First-principles data

Calculations on Ba2YTaO6 (barium yttrium tantalate) (space group Fm-3m, #225) with r2SCAN+rVV10 yield a mean atomic volume of 15.0 Å³ per atom.
Calculations on CsInSBr2 (space group Cmce) with r2SCAN+rVV10 yield a mean atomic volume of 34.5 Å³ per atom.
Calculations on TaWO5(OH) (space group Cm, #8) with r2SCAN+rVV10 yield a mean atomic volume of 12.3 Å³ per atom.
With PBE+D3, we obtain for SbCl3 (space group R3c) a mean atomic volume of 30.4 Å³ per atom.
Calculations on LuSe3 (space group Cmcm, #63) with r2SCAN+rVV10 yield a mean atomic volume of 25.0 Å³ per atom.
Calculations on GeAsTe (space group R-3m, #166) with vdW-DF3-opt2 yield a mean atomic volume of 27.4 Å³ per atom.
When Zr2Si (I4/mcm) is measured, the volume is 19.39 Å³/atom (diffraction). Calculations on Zr2Si (dizirconium silicide) (space group I4/mcm, #140) with r2SCAN+rVV10 yield a mean atomic volume of 19.3 Å³ per atom.
With r²SCAN, we obtain for BaHg2O2 (space group C2/m, #12) a mean atomic volume of 24.1 Å³ per atom.
With r2SCAN+rVV10, we obtain for CuZnTlP4 (space group F222, #22) a mean atomic volume of 18.8 Å³ per atom.
With r²SCAN, we obtain for KHf3P4 (space group R-3m, #166) a mean atomic volume of 20.8 Å³ per atom.
Calculations on SrHgTeS (space group Cmc21, #36) with vdW-DF-cx yield a mean atomic volume of 28.7 Å³ per atom.
Calculations on CaPt2B2 (space group C2/m, #12) with PBEsol yield a mean atomic volume of 16.8 Å³ per atom.